| compound | symmetry | case | lab value | functional | remark | result |
|---|---|---|---|---|---|---|
| (110) face-centered cubic gold surface | - | 10.1 Å film | Au (Fm-3m): mean surface energy 1.4 J/m² (solid-vapor) | DFT-PBE | doubtful: it includes the strain energy of another functional's geometry | surface energy 0.86 J/m² |
| monoclinic Al2TaNbO8 | Cm, monoclinic | - | - | DFT-PBEsol | - | mean electron mass 1.43 electron masses |
| (0001) β-silicon nitride surface | - | 5.9 Å film | - | DFT-PBE | - | ionization potential 6.14 eV |
| D022 TaGa3 | - | substitutional Ge on the Ga site (site 1 of 2), 1 in 27 | - | DFT-PBEsol | - | density of states within about 0.4 eV of the Fermi level 0.291 states/eV per atom |
| rhombohedral BiSbScFeO6 | R3, rhombohedral | - | - | DFT-HSE06 | - | largest spin moment on one atom 4.176 μB |
| BiSbSeTe2 | R3m | sheet, 2 layers | - | PBE+D3(BJ) | - | mean distance to the nearest neighbour 3.013 Å; height between the outermost atoms 17.06 Å; mean spacing of the layers 9.904 Å |
| tetragonal Cd4S2TeSe | I-42m, tetragonal | - | - | DFT-PBEsol | - | mean electron mass 0.07 electron masses |
| trigonal ordered W0.5Mo0.5Se2 | P-3m1, trigonal | substitutional Sb on the W site, 1 in 6 | - | PBE+D3(BJ) | - | substitution energy 4.22 eV |
| (11-20) hexagonal TiNbN2 surface | P-6m2, hexagonal | 8.7 Å film | - | DFT-PBEsol | - | mean distance to the nearest neighbour 2.073 Å; distance between the film's outermost nuclei 7.166 Å; shortest distance between two atoms 1.946 Å |
| orthorhombic germanium selenide | - | atomically thin sheet, 3 layers | GeSe (orthorhombic (GeS-type, Pnma)): ionisation energy 5.47 eV (photoemission) | HSE06@PBE | - | ionization potential 4.82 eV |
| orthorhombic Hf2TiCN2 | Imm2, orthorhombic | neutral antisite C on the N sublattice (site 2 of 2), 30-atom cell, from the pure elements | - | DFT-PBE | - | defect formation energy 1.56 eV |
| Al3GaAs4 | P-43m | - | - | DFT-PBE | - | volume 23.6 Å³ per atom |